Formula	Symmetry	System	Method	Remark	Result	measured
Mg<sub>2</sub>AgSb	Fm-3m, cubic	-	GGA-PBEsol	-	lowest optical phonon at the zone centre (negative if imaginary) 65.55 cm⁻¹	-
Sc2CuAgSe4	Cm	at 1.5 GPa	r²SCAN	-	lowest optical phonon at the zone centre (negative if imaginary) 55.29 cm⁻¹	-
TiSi2-type TiGe<sub>2</sub>	-	under biaxial strain of -1% in the (001) plane	HSE03	-	volume 15.5 Å³/atom	unstrained TiGe2 (Fddd): volume = 15.97 Å³/atom (diffraction)
AgCNSe	Pnnm	-	WC	-	mean electron effective mass 0.47 m_e	-
WTiAl<sub>10</sub>	P312, trigonal	-	HISS	-	volume 15.4 Å³/atom	-
Ba4MgZn	P4/mmm	-	r²SCAN	-	density of states within about 0.2 eV of the Fermi level 0.993 states/eV per atom	-
WZn<sub>7</sub>	Fm-3m, cubic	-	GGA-PBEsol	without LO-TO splitting	highest zone-center phonon frequency 232 cm-1	-
ZrTiZn<sub>4</sub>	Pmmm, orthorhombic	-	r²SCAN	-	lattice constant a 3.035 Å; lattice constant b 4.265 Å; lattice constant c 7.409 Å; density 6.937 g/cm³; mean distance to the nearest neighbour 2.575 Å	-
BeCd<sub>2</sub>ZnSe<sub>4</sub>	R3m, rhombohedral	-	PET-MAD-S 1.6 (machine-learned potential)	-	volume 24.2 Å³/atom	-
SrAgSCl	P4/nmm, tetragonal	-	MGGAC	-	mean electron effective mass 0.38 m_e	-
Sc<sub>3</sub>CuRh<sub>2</sub>Ga<sub>3</sub>	P-62m, hexagonal	-	HSE	-	density of states within about 0.2 eV of the Fermi level 0.487 states/eV per atom	-
WMoCrC3	P-6	-	BLYP	-	density of states within about 0.2 eV of the Fermi level 0.241 states/eV per atom	-
Bi<sub>3</sub>AsO<sub>4</sub>F<sub>4</sub>	P1, triclinic	-	SevenNet-0+D3(BJ) (machine-learned potential)	-	bulk modulus 26 GPa	-
Lu<sub>2</sub>NS	R3m, rhombohedral	at the lattice parameters of Sc<sub>2</sub>NS	HSE	-	density of states within about 0.2 eV of the Fermi level 0.304 states/eV per atom; mean Fermi velocity 5.346 10⁵ m/s	-
Ir<sub>4</sub>Ga<sub>3</sub>Si	P4/mmm, tetragonal	-	GGA-PBEsol	-	bulk modulus 242 GPa	-
CsCO3	R-3c	-	GGA-PBEsol	-	volume 23.0 Å³/atom	-
MoRuAu	I4mm, tetragonal	-	GGA-PBEsol	without LO-TO splitting	highest zone-center phonon frequency 202 cm-1	-
Ta<sub>2</sub>ZnAl	Amm2, orthorhombic	under biaxial strain of +3% in the (001) plane	BEEF-vdW	-	calculated band gap 0.00 eV	-
CuAl<sub>3</sub>	Pm-3n, cubic	-	GGA-PBEsol	-	volume 14.9 Å³/atom	-
MgCd3Hg2S6	P3m1	+1.6% uniaxial strain along [11-20]	HSE	without LO-TO splitting	highest zone-center phonon frequency 364 cm-1	-
tetragonal Ag<sub>2</sub>CdI<sub>4</sub>	I-42m, tetragonal	-	r2SCAN+rVV10	-	volume 36.6 Å³/atom	-
Al4NPAs2	P-42m	-	LDA	without LO-TO splitting	highest zone-center phonon frequency 510 cm-1	-
Ga<sub>7</sub>AlN<sub>5</sub>As<sub>3</sub>	P3m1, trigonal	-	SevenNet-0 (machine-learned potential)	-	volume 15.8 Å³/atom	-
Sc<sub>2</sub>OSeF<sub>2</sub>	R-3m, rhombohedral	at the lattice parameters of Lu<sub>2</sub>OSeF<sub>2</sub>	r²SCAN	-	lowest optical phonon at the zone centre (negative if imaginary) 57.11 cm⁻¹; mean electronic relative permittivity 6.026; long-wavelength refractive index (mean over directions) 2.455	-